Computed values

Compound & Symmetry & System & experiment & Functional & Remark & Result \\
\hline
Cd3Hg2Se5 & I-4m2 & +2% uniaxial strain along [100] & - & DFT-r2SCAN & - & mean atomic volume 29.3 Å3/atom \\
CaPd2PSi & I4mm & - & - & r2SCAN+rVV10 & - & electronic DOS in a window of about ±0.2 eV centered on the Fermi energy 0.412 states/eV per atom \\
FOY & P2_1/c, monoclinic & - & FOY (R-3m): band gap 7.2 eV (powder) & r2SCAN+SOC & - & calculated energy gap 5.61 eV \\
intermetallic Ag6Al & C2/m, monoclinic & - & - & DFT (LDA) & - & electronic DOS in a window of about ±0.2 eV centered on the Fermi energy 0.285 states/eV per atom \\
ThCr2Si2-type As2LaNi2 & - & -0.75% biaxial strain parallel to (001) & - & PET-MAD-S 1.6 (machine-learned potential) & - & E_strained − E_unstrained 0.883 meV per atom; avg. in-plane stress (+ = tension) -1.091 GPa \\
Cd2O6SbY & R3, rhombohedral & - & - & DFT-PBEsol & - & mean atomic volume 13.1 Å3/atom \\
AcK2SbTe4 & P2/m, monoclinic & - & - & DFT-PBEsol & without LO-TO splitting & ω_max(Γ) 139 cm-1 \\
ordered Cd0.4Zn0.6S0.6Se0.4 & Imm2, orthorhombic & - & - & DFT-PBEsol & - & transverse elastic wave velocity in the polycrystal 2.211 km s⁻¹; Debye temperature (elastic) 261.5 K \\